DFT results

- S4 Sn1 W1 (No. 164): vdW-DF-cx mean atomic volume 19.7 Å³ per atom
- TiZr2Ge (R-3m): DFT (PBE) (remark: not the ground state) calculated bandgap 0.00 eV
- Ga1 In1 Sb2 (No. 156), -1% isotropic strain within the (10-10) plane: DFT (LDA) frequency of the lowest Γ-point optical mode (negative values denote imaginary frequencies) 28.44 cm-1
- Pd3 Rb2 Se4 (No. 70), -1.5% isotropic strain within the (001) plane: DFT (PBEsol) a 6.253 Å, b-axis lattice constant 10.91 Å, length of lattice vector c 27.35 Å, crystallographic density D$_{x}$ 5.737 g/cc, mean nearest-neighbour (NN) spacing 2.709 Å, shortest Se nearest-neighbour distance 2.449 Å [measured: Pd3 Rb2 Se4 (orthorhombic Fddd, layered kagome): a = 11.075, b = 27.094, c = 6.355 Å (powder XRD, on the paper's own axes)]
- Hf1 Mo2 N3 (No. 164): MACE-MPA-0 (machine-learned potential) bulk modulus K 306 GPa
- ZrTe5, sheet: DFT (PBEsol) formation energy -0.48 eV atom⁻¹
- Al1 Ga3 O6 (No. 146), +3% isotropic strain within the (0001) plane: DFT (PBE) hole effective mass m$_{h}$* harmonically averaged over directions 1.664 m_e, ΔE vs. the undeformed cell 23.15 meV atom⁻¹, mean in-plane normal stress in the tension-positive convention 12.48 GPa
- B3 Ga1 N3 P1 (No. 25): GFN1-xTB (tight binding) frequency of the lowest Γ-point optical mode (negative values denote imaginary frequencies) -213.9 cm-1
- C1 Ni3 Zn1 (No. 221): DFT (r2SCAN) calculated bandgap 0.00 eV
- As2 Ga3 P1 (No. 156), +0.5% isotropic strain within the (0001) plane: DFT (PBE) mean atomic volume 22.9 Å³ per atom
- NiSi2 (Fm-3m), +2.4% biaxial strain in the (001) plane: MACE-MPA-0 (machine-learned potential) ΔE vs. the undeformed cell 8.620 meV atom⁻¹, mean in-plane normal stress in the tension-positive convention 4.228 GPa
- Os2 Ti1 (No. 194), in the unit cell of ZrOs$_{2}$: DFT (PBEsol) calculated bandgap 0.00 eV
- Ga1 In1 O6 Sc2 (No. 146), +1.5% (0001) biaxial strain, out-of-plane dimension fixed: DFT (LDA) (remark: doubtful) hole effective mass m$_{h}$* harmonically averaged over directions 2.603 m_e
- Al1 Fe1 O6 Sb2 (No. 12): DFT (PBE) (remark: doubtful) largest local spin magnetic moment μ$_{spin}$ 2.067 μ_B
- Ir2CoNi5Si8 (Pm), +4.5% biaxial strain in the (001) plane: GFN1-xTB (tight binding) (remark: doubtful: it relaxed to a cell whose proportions differ from the given one's by over 8%) mean atomic volume 14.7 Å³ per atom
- Cd1 Cu2 Hf1 O4 (No. 107): SevenNet-0 (machine-learned potential) (remark: without LO-TO splitting) highest optical phonon frequency at Γ 510 cm-1